Computed values

[r2SCAN+rVV10] TiBF in Cmcm, orthorhombic: volume per atom = 10.9 Å³ per atom
[r2SCAN] PbSbTe2 in R-3m, rhombohedral: volume per atom = 32.7 Å³ per atom
[r2SCAN] Ta3Sb5O16 in P1, triclinic: volume per atom = 13.6 Å³ per atom
[LDA] rhombohedral BaTiO3 in R3m: volume per atom = 12.3 Å³ per atom; vs experiment: volume 12.83 Å³/atom (diffraction)